cristobalite-type BPO4 by AFQMC on cohesion (with the RPA's size correction) → E_coh (AFQMC) 5.92 eV atom⁻¹, fraction of the cohesive energy due to electron correlation 33 %
Ruddlesden-Popper Ba2SnO4 in I4/mmm by HSE06 → calculated lowest direct bandgap 4.82 eV
loellingite FeAs2 by r²SCAN → magnetization M 0.00 μB per atom
Si2BP (101) surface in I-42d, no. 122 by r²SCAN → surface energy per unit area 1.81 J m-2
BaAs2 in Pc by HSE06 → calculated lowest direct bandgap 0.93 eV
Y4AsS3 in R-3m, no. 166 by r²SCAN → G-modulus 52 GPa, Young's modulus 131 GPa
C6O3N6 in P63/m, (20-21) surface by r²SCAN+D4 → surface energy per unit area 0.10 J m-2
ilmenite-type KSbO3 by r²SCAN → bulk modulus 77 GPa
L21 ScAu2Al by r²SCAN → bulk modulus 129 GPa
beta-ZnP2 by the RPA on a reaction (on r²SCAN's orbitals) → RPA energy released on O2 uptake 6.35 eV per molecule
NaCo2S4 in Pm, no. 6 by r²SCAN → density ρ 3.52 g/cm^3, ΔE vs. competing phases 53 meV atom⁻¹, cohesive energy 3.81 eV atom⁻¹, total DOS at the Fermi energy 0.67 per eV per atom
SrCaSi (001) surface in Pnma, no. 62 by r²SCAN → surface energy per unit area 0.70 J m-2
LiIn2AsS2 in I-4m2, no. 119 by r²SCAN+rVV10 → G-modulus 21 GPa, Young's modulus 56 GPa
B1 HfC by the RPA on formation and cohesion (on r²SCAN's orbitals) → atomisation energy per atom within the random phase approximation (RPA) 7.77 eV atom⁻¹, formation energy in the random phase approximation -1.04 eV atom⁻¹ [lab value: cohesive energy = 380 kcal/mol, formation enthalpy = -208 kJ/mol (fcc metal sublattice, 298 K)]
Zr3Cr2Ga6 (010) surface in Pmmn, no. 59 by r²SCAN → surface energy per unit area 1.61 J m-2
spinel CuTi2S4 in Fd-3m, no. 227 by PBEsol → atomic volume 17.2 A^3/atom [lab value: volume = 17.89 Å³/atom (293 K, diffraction)]
La8Ge5Se in I-4 by r²SCAN → atomic volume 29.1 A^3/atom
Nb2Mn3Ni (10-10) surface in P6_3/mmc, no. 194 by r²SCAN → surface energy per unit area 2.16 J m-2
MoMnPt6 in P4/mmm, no. 123 by r²SCAN → density ρ 18.09 g/cm^3, ΔE vs. competing phases 14 meV atom⁻¹, cohesive energy 5.77 eV atom⁻¹, total DOS at the Fermi energy 0.54 per eV per atom
L10 MnIr (101) surface by r²SCAN → surface energy per unit area 2.39 J m-2
Ruddlesden–Popper Sr3V2O7 in I4/mmm by spin-polarised G₀W₀@HSE06 (with PBEsol+U's spin-orbit coupling added) → CBM spin splitting (G0W0+SOC, HSE06 starting point) 0.00 eV, HSE06+G0W0 band gap with spin-orbit coupling 2.26 eV, separation between the CBM and the lowest empty d state in spin-orbit-corrected one-shot GW starting from HSE06 0.00 eV
LiCaCrF6 in P-31c, no. 163 by HSE06 (remark: the magnetic order is undecided) → site magnetic moment (max.) 2.43 Bohr magnetons, spontaneous magnetization 0.31 T, min(E_non-FM) − EFM 0.0 meV per magnetic atom
spinel MgSc2S4 by r²SCAN+rVV10 → heat of formation -2.07 eV atom⁻¹
BaGe7P12 in R-3, no. 148 by r²SCAN → heat of formation 0.15 eV atom⁻¹
Mg3Se2S (01-13) surface in P-3m1, no. 164 by r²SCAN → surface energy per unit area 0.56 J m-2
Fe3Ni2 (001) surface in P4/mmm, no. 123 by r²SCAN → surface energy per unit area 2.50 J m-2
Zr2Ir (312) surface in I4/mcm, no. 140 by r²SCAN → surface energy per unit area 1.94 J m-2
CH4O2N2 in P2_12_12_1, no. 19 by r²SCAN+D4 → density ρ 1.75 g/cm^3, ΔE vs. competing phases 136 meV atom⁻¹
K2LiSb in Cmcm, no. 63 by AFQMC on cohesion (with the RPA's size correction) → E_coh (AFQMC) 2.14 eV atom⁻¹, fraction of the cohesive energy due to electron correlation 47 %
Mg2Zn3Sn6 in Cmcm, (010) surface by r²SCAN (remark: perhaps lowered by a distortion) → surface energy per unit area 0.55 J m-2
In2CrS4 in Imma, no. 74 by r²SCAN → density ρ 4.45 g/cm^3, ΔE vs. competing phases 45 meV atom⁻¹, cohesive energy 3.68 eV atom⁻¹, total DOS at the Fermi energy 0.08 per eV per atom [lab value: In2CrS4 (spinel, Fd-3m): density = 4.58 g/cm³ (X-ray density)]
Ba2CaP2 in Ibam by r²SCAN+rVV10 → bulk modulus 38 GPa